Calculated properties

Br6 Mn1 V2 (#12) by r2SCAN+rVV10 (remark: not the ground state) -> lattice parameter a 14.00 Å, unit cell dimension b 3.812 Å, c 9.036 Å, mass density 4.538 g/cm3, average nearest-neighbor distance 2.643 Å, lattice angle β of the conventional cell 105.0 deg
Zr2TaSe6 (C2/m) by r2SCAN+D3(BJ) -> lattice parameter a 16.53 Å, unit cell dimension b 3.670 Å, c 7.642 Å, mass density 6.243 g/cm3, average nearest-neighbor distance 2.632 Å, lattice angle β of the conventional cell 106.1 deg
Co5Ag2Cu (P3m1), Cd substituting for Ag (next to 6 Ag and 6 Co), 12.5% Cd by DFT-PBEsol -> lattice parameter a 2.588 Å, c 16.94 Å, average distance from the dopant site to its 12 nearest neighbors 2.674 Å, ΔV_atom/V_atom 0.391 %
Sc5ZrRu6 (C2/m) by DFT (r2SCAN) -> lattice parameter a 7.844 Å, unit cell dimension b 13.58 Å, c 4.534 Å
Cd1 Hg1 Te4 Zn2 (#6), I(Te) defect (next to 2 Cd, 1 Hg and 1 Zn), 1 in every 16 substituted by DFT (r2SCAN) -> lattice parameter a 7.469 Å, unit cell dimension b 4.491 Å, c 7.727 Å, average distance from the dopant site to its 4 nearest neighbors 3.036 Å, ΔV_atom/V_atom 1.657 %
Au1 In3 S8 Sn2 (#160) by DFT (r2SCAN) -> lattice parameter a 7.954 Å, c 18.12 Å
Al4 Mg1 Pd3 Y2 (#115) by DFT (r2SCAN) -> lattice parameter a 4.138 Å, c 11.14 Å
Au1 La2 Sb4 (#115), Sn(Sb) defect (site 2 of 3), doped with 12.5% tin by DFT (r2SCAN) (remark: doubtful: differences from other cells or methods may come from unequal k-meshes, smearings or other settings) -> lattice parameter a 4.501 Å, c 10.10 Å, average distance from the dopant site to its 8 nearest neighbors 3.325 Å, ΔV_atom/V_atom -0.070 %
La1 Rh1 Sn2 (#12), Sr(La) defect (14-fold site), 1 in every 8 substituted by DFT (r2SCAN) -> lattice parameter a 17.86 Å, unit cell dimension b 9.704 Å, c 4.710 Å, average distance from the dopant site to its 14 nearest neighbors 3.619 Å, ΔV_atom/V_atom 0.516 %
As1 In5 Sb4 (#82) by DFT (r2SCAN) -> lattice parameter a 10.21 Å, c 6.499 Å
β-MgMoO₄ (#12) by hybrid DFT (HSE06) -> lattice parameter a 10.30 Å, unit cell dimension b 9.309 Å, c 7.026 Å
stishovite (SiO₂) by DFT (r2SCAN) -> lattice parameter a 4.185 Å, c 2.669 Å; vs experiment: a = 4.18 Å (stishovite, 296 K, X-ray diffraction)
ZnSnSb2 (I-42d), Si substituting for Zn, 1 in 8 by DFT (r2SCAN) (remark: doubtful: the k-mesh, or the interpolation on it, may be too coarse) -> lattice parameter a 6.432 Å, c 12.37 Å, ΔV_atom/V_atom 1.094 %
Ni3 Si1 (#221) by DFT (r2SCAN) -> lattice parameter a 3.465 Å; vs experiment: a = 3.504 Å
beta-HgS (F-43m), Na substituting for Hg, 1 in 16 by DFT (r2SCAN) -> lattice parameter a 5.938 Å, average distance from the dopant site to its 4 nearest neighbors 2.658 Å, ΔV_atom/V_atom -0.016 %
S8 V5 (#12), Mg(V) defect (site 1 of 3), 1 in every 10 substituted by DFT-PBEsol -> lattice parameter a 11.09 Å, unit cell dimension b 6.495 Å, c 7.881 Å, average distance from the dopant site to its 6 nearest neighbors 2.485 Å, ΔV_atom/V_atom 3.650 %